First-principles data

formula & space group & system & functional & mean atomic volume [A^3/atom] & experiment \\
\hline
fluorite-type AuIn2 & - & uniaxial strain ∥ [111]: -1.6% & MS1 & 23.2 & unstrained AuIn2 (Fm-3m): volume = 22.91 Å³/atom (diffraction) \\
SnSi4Ge2C & Cm & -1.5% biaxial strain in the (001) plane & DFT (PBEsol) & 18.7 & - \\